Ge4 Li9 (space group P63/mmc) by DFT-PBE → E_form -0.35 eV/atom
YAl2N3 (space group Cmc21), +2% uniaxial strain along [010] by DFT (LDA) → mean atomic volume 12.1 Å³ per atom
N8 Si3 Zr3 (space group P-6) by DFT-PBE → computed smallest valence-to-conduction band gap at the same k-point 2.122 eV
Ba2ZrTiO6 (space group P4mm), at 6 GPa by DFT-PBEsol → computed band gap 2.45 eV; vs experiment: Ba2ZrTiO6 (alloy, Pm-3m) at ambient pressure: band gap 3.3 eV (diffuse reflectance)
Ca2LaFeO6 (space group R-3), -3.6% biaxial strain in the (0001) plane, other dimensions held by DFT-PBE → nearest-neighbor distance averaged over all atoms 1.980 Å, distance from iron to the closest atom in its first coordination shell 1.850 Å, longest Fe bond length in the first coordination shell 1.850 Å
NiClI, sheet by DFT-PBE (remark: doubtful) → CBM depth below vacuum 5.73 eV
matlockite-type YOCl, -1.5% biaxial strain in the (001) plane by DFT-PBEsol (remark: without LO-TO splitting) → highest-frequency Γ mode without LO–TO splitting 541 1/cm
Ni3Cd4Sn3 (space group Im-3m) by DFT-PBE → highest spin moment of any atom 0.000 μ_B
Bi1 Nb1 O6 Sr2 (space group P4/mmm) by DFT-PBE → mean atomic volume 15.6 Å³ per atom
Ag3 Ni3 Sn2 (space group P4mm), +3% shear strain between [110] and [001] by DFT-PBEsol → electronic density of states near the Fermi level (within about 0.2 eV) 0.582 states/eV per atom, strain-induced change in total energy 2.208 meV atom⁻¹, τ_shear 1.493 GPa
InScNAs (space group P3m1), on the lattice of InGaNAs by DFT-PBE → nearest-neighbor distance averaged over all atoms 2.270 Å, mean bond length between the Sc site and its 3 nearest neighbours 2.169 Å
ordered CaW0.5Mo0.5O4 (space group C2), -3.6% uniaxial strain along [010] by DFT-PBE → directionally averaged hole effective mass (harmonic mean) 3.362 m_0, strain-induced change in total energy 2.257 meV atom⁻¹, σ (uniaxial, tension positive) -1.174 GPa
Al1 O2 Sb1 Se2 (space group Cmmm) by PW91 → electronic density of states near the Fermi level (within about 0.2 eV) 0.355 states/eV per atom
MgHg2ZnS4 (space group Pmm2) by MACE-MPA-0 (machine-learned potential) → mean atomic volume 24.3 Å³ per atom
ReMo3Se8 (space group Imm2) by DFT (LDA) → electronic density of states near the Fermi level (within about 0.4 eV) 0.249 states/eV per atom
As3 Ga5 N2 (space group C2), -3% biaxial strain in the (100) plane by DFT-PBEsol → longest N bond length in the first coordination shell 2.020 Å, ε⊥ (normal to the (100) plane) 2.599 %
NaLaTi2O6 (space group I-42m) by SevenNet-0 (machine-learned potential) (remark: without LO-TO splitting) → highest-frequency Γ mode without LO–TO splitting 779 1/cm
C4 Hf1 Si3 (space group P3m1) by DFT (LDA) → directionally averaged hole effective mass (harmonic mean) 0.351 m_0
Lu1 O4 Ta1 (space group Pc) by SevenNet-0 (machine-learned potential) → E_form -3.30 eV/atom
ordered Rb0.5Li0.5TaO3 (space group Fm-3m), at 2.5 GPa by DFT-PBEsol (remark: doubtful) → directionally averaged hole effective mass (harmonic mean) 1.494 m_0
corundum V2O3 (space group R-3c), -1.2% uniaxial strain along [0001] by r2SCAN+rVV10 → net magnetization 0.80 μ_B/atom
Al3 Ir1 (space group Pmm2) by r2SCAN+rVV10 → speed of sound (shear waves, polycrystal) 2.782 km s⁻¹, θD from the mean sound velocity 383.4 K
Bi1 Mn3 Ni3 P2 (space group P-6) by SevenNet-l3i5 (machine-learned potential) → C44 32.31 GPa
K2 Li1 S4 V1 (space group Fddd), +2% biaxial strain in the (001) plane, other dimensions held by PBEsol+U → computed smallest valence-to-conduction band gap at the same k-point 1.849 eV
Al8 Fe4 Th1 (space group I4/mmm), +0.75% uniaxial strain along [110] by MACE-MPA-0 (machine-learned potential) → strain-induced change in total energy 0.418 meV atom⁻¹, σ (uniaxial, tension positive) 1.193 GPa
hexagonal-diamond Ge (space group P63/mmc) by DFT (r2SCAN) → incompressibility 71 GPa; vs experiment: Ge (Fd-3m): bulk modulus 77 GPa (experimental reference value)
Al1 As2 B3 N2 (space group Pmm2) by DFT-PBEsol → computed band gap 0.33 eV
PtHgPb4 (space group I422) by SevenNet-0 (machine-learned potential) → E_form -0.01 eV/atom
Fe1 Li1 O8 S2 (space group C2/m) by SevenNet-l3i5 (machine-learned potential) → incompressibility 30 GPa
C1 O6 Si2 (space group C2) by DFT (r2SCAN) → directionally averaged hole effective mass (harmonic mean) 2.784 m_0
ordered In0.2Al0.8N (space group R3m) by DFT-PBEsol → E_form -1.13 eV/atom
C1 Si1 Zr2 (space group Pmmn), at 4.5 GPa by DFT (r2SCAN) → longest C bond length in the first coordination shell 2.559 Å, ΔV/V0 -2.810 %